DFT results

Compound & Space group & Method & Cell volume per atom [Å³ per atom] & experimental value \\
\hline
RuO$_2$ (ruthenium(IV) oxide) & P2$_1$/c, #14 & r²SCAN & 10.2 & RuO2 (P42/mnm): volume 10.46 Å³/atom (diffraction) \\